Computed values

According to DFT (PBE), MgCr2O7 (P42/m) has a volume of 32.2 Å^3/atom. At the DFT (r2SCAN) level, tetragonal Zr4Al11 (I4/mmm) shows a volume of 18.0 Å^3/atom. At the DFT (r2SCAN) level, cubic AgAu3Sn (P213) shows a volume of 19.4 Å^3/atom. At the r2SCAN+rVV10 level, cubic rubidium silver bismuth chloride (Fm-3m) shows a volume of 30.2 Å^3/atom. At the DFT (r2SCAN) level, Heusler Pd2MnSb shows a volume of 16.7 Å^3/atom. In experiments on Pd2MnSb (Fm-3m), the volume is 16.57 Å³/atom (diffraction). According to r2SCAN+U+rVV10, hexagonal molybdenum(III) bromide (P63/mcm) has a volume of 29.9 Å^3/atom. In the lab, MoBr3 (Pmmn) shows a volume of 28.53 Å³/atom (diffraction). According to DFT (r2SCAN), cubic Ni3PbC (Pm-3m) has a volume of 12.0 Å^3/atom. According to r2SCAN+rVV10, Hf2NbO6Br (Pm) has a volume of 15.4 Å^3/atom. According to DFT (PBE), tetragonal UMn2P2 (I4/mmm) has a volume of 13.9 Å^3/atom. According to DFT (r2SCAN), NaInO2 (R-3m) has a volume of 12.4 Å^3/atom. According to hybrid DFT (HSE06), orthorhombic Na4La2(CO3)5 (Cmc21) has a volume of 11.9 Å^3/atom. At the DFT (r2SCAN) level, NaRh2O4 (Fd-3m) shows a volume of 12.1 Å^3/atom. In the lab, NaRh2O4 (Pnma) shows a volume of 10.51 Å³/atom (diffraction). At the rev-vdW-DF2 level, AcHCl2 (P63/mmc) shows a volume of 24.6 Å^3/atom. At the DFT (PBE) level, rhombohedral KMnCrCl6 (R3) shows a volume of 25.0 Å^3/atom. At the r2SCAN+U level, tetragonal KMnAuCl6 (I-4) shows a volume of 28.6 Å^3/atom. At the HSEsol level, orthorhombic Rb2CuI3 (Pnma) shows a volume of 38.6 Å^3/atom. At the r2SCAN+U+rVV10 level, trigonal VReCl6 (P-31m) shows a volume of 23.9 Å^3/atom. According to r2SCAN+U, monoclinic FeGaCl6 (P2/c) has a volume of 30.5 Å^3/atom. At the DFT (r2SCAN) level, orthorhombic Ti2TaSi6 (Cmcm) shows a volume of 14.4 Å^3/atom. According to DFT (r2SCAN), lead molybdenum sulfide Chevrel phase has a volume of 19.3 Å^3/atom. Experimentally, it has a volume of 18.63 Å³/atom (diffraction). According to DFT (r2SCAN), monoclinic K2BaHf2S6 (C2/m) has a volume of 28.0 Å^3/atom. According to DFT (PBE), half-Heusler ZrCoSb (F-43m) has a volume of 18.9 Å^3/atom. According to DFT (r2SCAN), hexagonal LaOs3BeB (P63/mmc) has a volume of 14.3 Å^3/atom. According to DFT (PBE), cubic PdAsSe (P213) has a volume of 19.6 Å^3/atom. Measurements on it find a volume of 18.87 Å³/atom (diffraction). According to r2SCAN+rVV10, monoclinic CsKSnI6 (Cm) has a volume of 42.5 Å^3/atom. At the DFT (PBE) level, CaMg2N2 (P-3m1) shows a volume of 13.4 Å^3/atom. At the r2SCAN+rVV10 level, monoclinic LiHo(CN2)2 (C2/m) shows a volume of 12.3 Å^3/atom. At the HSE06+D3 level, trigonal Pb2ZrO6 (P-31m) shows a volume of 14.1 Å^3/atom. According to DFT (PBE), hexagonal BaCuBi (P63/mmc) has a volume of 31.5 Å^3/atom. In experiments on BaCuBi (P63/mmc), the volume is 30.43 Å³/atom (diffraction). According to DFT (r2SCAN), FePdPt (P4/mmm) has a volume of 14.3 Å^3/atom. At the DFT (r2SCAN) level, monoclinic Ca3La2O6 (C2/m) shows a volume of 16.7 Å^3/atom. At the DFT (r2SCAN) level, hexagonal Ti3Ni3SiP2 (P-62m) shows a volume of 12.5 Å^3/atom.